Calculated properties

crystal	symmetry	case	method	remark	result	expt.
rubidium iron molybdate	P3̄m1, no. 164	-	PBE+U	-	computed Eg 2.29 eV	-
Ag2WO4	Pnn2	on the r2SCAN structure	CAM-B3LYP	-	computed Eg 6.01 eV	optical gap = 3.22 eV (at an unstated temperature, on a commercial sample)
half-Heusler YNiSb	-	-	PBE+D3	-	formation enthalpy -0.95 eV atom⁻¹	-
CsCl-type cesium auride	-	-	B3LYP	-	computed Eg 2.01 eV	optical gap = 2.6 eV (optical absorption)
tungsten	-	-	BEEF-vdW	-	elastic stiffness constant C33 518 GPa; elastic stiffness constant C44 149 GPa; elastic stiffness constant C66 149 GPa	C44 = 157 GPa (single crystal, 298 K)
B1 dysprosium arsenide	-	-	r2SCAN	-	cell length a 5.802 Å	a = 5.789 Å (NaCl structure)
geikielite (MgTiO3)	R-3	-	LDA	the highest of several in any direction	longitudinal-optical (LO) phonon frequency at the Brillouin zone center 812 cm-1	-
A15 V3Ga	Pm-3n	-	HSE06+D3	-	cell length a 4.780 Å	a = 4.816 Å (A15)